With DFT-PBEsol, we obtain for BaTaO3 (Pm-3m) a volume per atom of 13.5 Å³/atom.
Calculations on rock-salt LaN (Fm-3m) with DFT-r2SCAN yield a volume per atom of 18.7 Å³/atom. Experimentally, it has a volume of 18.62 Å³/atom (diffraction).
With DFT-r2SCAN, we obtain for wurtzite-derived CdGeN2 a volume per atom of 13.1 Å³/atom.
Calculations on ordered Cd0.2Zn0.8S (I-4) with DFT-r2SCAN yield a volume per atom of 20.6 Å³/atom.
Calculations on rock-salt TiC (Fm-3m) with DFT-r2SCAN yield a volume per atom of 10.1 Å³/atom. In the lab, it shows a volume of 10.13 Å³/atom (diffraction).
With DFT-r2SCAN, we obtain for ordered Ni3Ge0.5Si0.5 (P4/mmm) a volume per atom of 10.7 Å³/atom.
Calculations on TaCo4Al3 (I4/mmm) with DFT-r2SCAN yield a volume per atom of 12.2 Å³/atom.
With DFT-r2SCAN, we obtain for Ti4CN3 (R-3m) a volume per atom of 9.6 Å³/atom.